First-principles data

crystal	symmetry	case	expt.	theory	remark	volume per atom [A^3/atom]
orthorhombic Ag₃Pt₂Sc₂Hf	Amm2	under an applied pressure of 20 GPa	-	MACE-MPA-0 (machine-learned potential)	-	16.7
rhombohedral Ti₂ZrAl₄O₁₂	R3̄	-	-	PBEsol	-	9.8
LaNiAs2	P4/nmm	-	-	r²SCAN	-	20.5
cubic AgCo₇	Fm3̄m	-	-	r2SCAN+rVV10	-	11.5
monoclinic SnSc₂ZnN₄	Pm	-	-	PBEsol	-	13.8
monoclinic Sn₂ZnCdK₄	C2/m	ordered C2/m structure with 33% unlike-atom pairs	-	r²SCAN	-	36.6
Nb2W2CN2	C2	Imm2 order	-	PBEsol	-	11.4
trigonal Pt₂SnSSe₅	P3m1	-2.4% biaxial strain parallel to (0001)	-	rev-vdW-DF2	-	21.9
monoclinic AuAg₂CsS₂	C2/c	-	-	PBEsol	-	29.6
karrooite (magnesium dititanate)	-	+1.6% biaxial strain parallel to (010)	unstrained MgTi2O5 (Cmcm): volume 11.37 Å³/atom (diffraction)	rigid-ion Morse (force field)	-	11.9
hexagonal TiO₂ (titanium(IV) oxide)	P6₃/mmc	under an applied pressure of 2 GPa	TiO2 (P42/mnm) at ambient pressure: volume 10.40 Å³/atom (diffraction)	GFN1-xTB (tight binding)	-	20.6
rhombohedral Cd₃Hg₂S₄Te	R3m	+1.5% biaxial strain parallel to (101̄0)	-	SevenNet-0 (machine-learned potential)	-	28.6
tetragonal MgGa₂Se₄ (magnesium gallium selenide)	P4̄2m	-	-	PBEsol	-	24.8
tetragonal InCs₂H₄F	P4/mmm	-	-	vdW-DF	-	24.2
hexagonal PbCuCe	P6₃/mmc	-	-	r²SCAN	doubtful: it relaxed to a cell whose proportions differ from the given one's by over 8%	25.2
cubic ReRa₂NaO₆	Fm3̄m	-	-	PBEsol	-	14.7